crystal & symmetry & system & theory & remark & result & experiment \\
\hline
Ru (ruthenium) & - & - & DFT (PBEsol) & - & DOS near E_F (about ±0.2 eV) 0.772 states/eV per atom; average electron speed at the Fermi level 7.073 10⁵ m/s & - \\
TiSnS & P3m1 & - & DFT (PBEsol) & - & DOS near E_F (about ±0.2 eV) 0.554 states/eV per atom; average electron speed at the Fermi level 3.956 10⁵ m/s & - \\
MoReS₂Te₂ & P3m1, No. 156 & -3% biaxial strain in the (0001) plane & optB88-vdW & - & DOS near E_F (about ±0.2 eV) 0.378 states/eV per atom & - \\
Ba2AsSbS6 & Fm-3m & - & PW91 & - & DOS near E_F (about ±0.2 eV) 0.448 states/eV per atom & - \\
ZrRuGe₂Si₂ & C2, No. 5 & -3% uniaxial strain along [010] & RPBE & doubtful: the average over energy may be far from the value at the Fermi level itself, and can even change the other way & DOS near E_F (about ±0.2 eV) 0.227 states/eV per atom & - \\
Ti-Ta-Ag compound TiTaAg₂ & P4/mmm, No. 123 & - & SCAN & - & DOS near E_F (about ±0.2 eV) 0.704 states/eV per atom; average electron speed at the Fermi level 4.998 10⁵ m/s; degree of spin polarisation around E_F 14.22 %; maximum local spin moment 0.766 μ_B & - \\
ordered Hf₀.₅Zr₀.₅N & C2/m, No. 12 & -3.6% uniaxial strain along [010] & DFT (PBEsol) & - & DOS near E_F (about ±0.2 eV) 0.302 states/eV per atom & - \\
Fe-Co-In-Al compound Fe₂Co₄InAl & R-3m, No. 166 & +3.6% biaxial strain in the (0001) plane & r²SCAN+rVV10 & doubtful & DOS near E_F (about ±0.2 eV) 0.486 states/eV per atom; degree of spin polarisation around E_F -28.24 % & - \\
AuBiS₂ (gold bismuth sulfide) & P3m1, No. 156 & - & DFT (PBEsol) & - & DOS near E_F (about ±0.2 eV) 0.258 states/eV per atom; average electron speed at the Fermi level 5.357 10⁵ m/s & - \\
VNbN & P3m1 & - & DFT (PBEsol) & - & DOS near E_F (about ±0.2 eV) 0.476 states/eV per atom; average electron speed at the Fermi level 4.609 10⁵ m/s & - \\
Ti₄CN₃ & C2/m, No. 12 & +2% biaxial strain in the (010) plane & LDA (VWN) & - & DOS near E_F (about ±0.2 eV) 0.390 states/eV per atom & - \\
WRu₂N₃ (tungsten ruthenium nitride) & P-6m2, No. 187 & - & DFT (PBEsol) & - & DOS near E_F (about ±0.2 eV) 0.716 states/eV per atom & - \\
rammelsbergite (nickel diarsenide) & Pnnm, No. 58 & - & DFT (PBEsol) & - & DOS near E_F (about ±0.2 eV) 0.427 states/eV per atom & - \\
beta-nickel monoaluminide & - & at 5 GPa & r2SCAN meta-GGA & - & DOS near E_F (about ±0.2 eV) 0.390 states/eV per atom; average electron speed at the Fermi level 7.662 10⁵ m/s; melting temperature 2292 K & NiAl (Pm-3m) at ambient pressure: melting point = 1955 K (differential thermal analysis) \\
Pd2GeSi & P21/m & - & RPBE & - & DOS near E_F (about ±0.2 eV) 0.281 states/eV per atom & - \\
TaNbCo6 & P4/mmm & +2.4% biaxial strain in the (100) plane & DFT (PBEsol) & - & DOS near E_F (about ±0.2 eV) 1.096 states/eV per atom & - \\